Simulation summary

* InLi₇ (space group P-1): LDA ΔHf -0.16 eV per atom
* Sn₃SeTe₂ (space group I4/mmm): HSE06 (remark: doubtful: it includes the strain energy of another functional's geometry) ΔHf -0.29 eV per atom
* Ni₅Pd (space group P-62m): RPA@PBEsol (remark: doubtful: it includes the strain energy of another functional's geometry) ΔHf 0.01 eV per atom
* Pt5Cu3 (space group Cmmm): PBEsol ΔHf -0.10 eV per atom
* Ta2Co7 (space group C2/m): MACE-MPA-0 (machine-learned potential) ΔHf -0.16 eV per atom
* AuLaSTe (space group R-3m): MACE-MPA-0 (machine-learned potential) (remark: doubtful: it includes the strain energy of another functional's geometry) ΔHf -1.26 eV per atom
* C₁₄H₁₀N₄O₄ (space group P-1): r2SCAN (remark: doubtful: it includes the strain energy of another functional's geometry) ΔHf -0.23 eV per atom
* BiCoHf₃ (space group P2₁/m): LDA (remark: doubtful: it includes the strain energy of another functional's geometry) ΔHf -0.30 eV per atom
* Ti2TeSe (space group P-6m2): PBEsol ΔHf -0.93 eV per atom
* Cd₅MgS₅Se (space group P3m1): LDA ΔHf -0.81 eV per atom
* InAg₄Ba₂Si₃ (space group P-4m2): PET-OMAD-S (machine-learned potential) ΔHf -0.23 eV per atom
* Ru₆AgRh (space group P2/m): PBEsol ΔHf 0.22 eV per atom
* Ag7Ni2 (space group Fmmm): r2SCAN ΔHf 0.17 eV per atom
* Pb2ZrSnO6 (space group P4/mmm): LDA ΔHf -2.23 eV per atom
* IrGe (space group P2₁3): PBEsol ΔHf -0.21 eV per atom [observed: IrGe (Pnma): formation enthalpy -0.343 eV per atom (by direct synthesis calorimetry)]
* AlGa₂N₂As (space group P3m1): PET-MAD-S 1.6 (machine-learned potential) ΔHf -0.49 eV per atom